Computed values

We ran DFT-PBEsol on Sr2NiCoO6 [#123] and found that its density of states within about 0.2 eV of the Fermi level is 0.835 states/eV per atom and its spin polarisation near the Fermi level is -76.73 %.
We ran DFT-PBEsol on LaSi2TaO8 [#119] (under 7.5 GPa) (remark: without LO-TO splitting) and found that its highest zone-center phonon is 1073 cm⁻¹.
When Mg4Se3S [P-43m] is calculated with rev-vdW-DF2, the calculated band gap is 2.35 eV.
We ran LAK on RuRhAl [#107] (at the lattice parameters of RuCuAl) and found that its calculated band gap is 0.00 eV.
We ran DFT-PBE on wurtzite AlN (+0.8% uniaxial deformation along [0001]) and found that its volume is 10.8 Å³ per atom. As measured, unstrained AlN (P63mc) has a volume of 10.43 Å³/atom (diffraction).
When ZrTa2VN4 [Cmmm] (at 3 GPa) is calculated with DFT-PBE, the volume is 10.5 Å³ per atom.
We ran DFT-PBEsol on AuCuAl4 [#66] (-1.2% uniaxial deformation along [100]) and found that its lattice constant a is 4.974 Å, its lattice constant b is 8.777 Å, its lattice constant c is 8.652 Å, its density is 6.479 g/cm³, its mean distance to the nearest neighbour is 2.579 Å and its shortest distance from Cu to its first shell of neighbours is 2.487 Å.
When Ta5NbN6 [#146] (under 12 GPa) is calculated with DFT-PBE, the volume is 12.6 Å³ per atom.
We ran SCAN on W2AlN3 [#71] and found that its density of states within about 0.2 eV of the Fermi level is 0.248 states/eV per atom.
When layered perovskite Sr2MoO4 [#139] (at the lattice parameters of Sr2SnO4) is calculated with DFT-PBE, the calculated band gap is 0.00 eV. When unstrained Sr2MoO4 (I4/mmm) is measured, the band gap is 0 eV (a metal, no gap).
We ran PBE+U on EuNi9As5 [#194] and found that its largest spin moment on one atom is 6.730 μB.
We ran DFT-PBEsol on spinel MnGa2O4 (+3% [110] uniaxial strain, lateral dimensions fixed) and found that its magnetic moment is 0.00 μB per atom.
We ran optB88-vdW on SnBrI [#156] and found that its volume is 38.7 Å³ per atom.
When BiSbTe3 [#160] (under 1.5 GPa) is calculated with PBE+D3(BJ) (remark: doubtful: the gap is so narrow that the bands may be crossed or inverted), the calculated smallest direct gap is 0.059 eV.
We ran PBE0@PBE on GeHfO4 [#65] and found that its calculated smallest direct gap is 4.167 eV.
When SrFe2ZrO6 [P4/mmm] (at 9 GPa) is calculated with DFT (LDA), the lattice constant a is 3.613 Å, the lattice constant c is 7.279 Å, the density is 6.757 g/cm³, the mean distance to the nearest neighbour is 1.950 Å, the shortest distance from O to its first shell of neighbours is 1.804 Å and the longest distance from O to its first shell of neighbours is 1.835 Å.
When BaSrTi2O6 [#225] (-1.5% uniaxial deformation along [111]) is calculated with DFT-PBEsol, the lowest optical phonon at the zone centre (negative if imaginary) is -118.6 cm⁻¹.
When 3C-SiC [#216] (biaxial ε_∥ = -3%, (110) plane) is calculated with PBE+D4, the volume is 9.7 Å³ per atom. Measurements on unstrained SiC (F-43m) find a volume of 10.35 Å³/atom (diffraction).
We ran HSE06@PBE on Na3AlP2 [#15] (biaxial ε_∥ = -4.5%, (001) plane) and found that its calculated band gap is 2.29 eV.
When IrNi3Si8 [#166] is calculated with DFT-PBE, the density is 5.859 g/cm³, the mean distance to the nearest neighbour is 2.364 Å, the lattice constant a is 3.905 Å, the lattice constant c is 38.17 Å and the mean distance from the Ir site to its 8 nearest neighbours is 2.444 Å.
When delta-TiH2 [#225] (-1.2% uniaxial deformation along [111]) is calculated with DFT (LDA) (remark: without LO-TO splitting), the highest zone-center phonon is 1371 cm⁻¹.
We ran SevenNet-0 (machine-learned potential) on Zr3Cu4Si2 [#189] and found that its formation energy is -0.53 eV per atom.
When a 2D form of PbSe (uniaxial strain of +0.5% in the sheet plane, transverse to the shortest primitive vector) is calculated with DFT-PBEsol, the energy relative to the unstrained cell is 0.116 meV/atom and the uniaxial stress, positive in tension is 0.173 N/m.
When InGaNAs [#160] (biaxial ε_∥ = +2%, (11-20) plane) is calculated with MS2, the density of states within about 0.2 eV of the Fermi level is 0.336 states/eV per atom.